Calculated properties

Experimentally, Bi1 Na1 O2 (C2/c) has a volume of 15.60 Å³/atom (diffraction). r²SCAN predicts that Bi1 Na1 O2 (C2/c) has a mean atomic volume of 15 Å3/atom.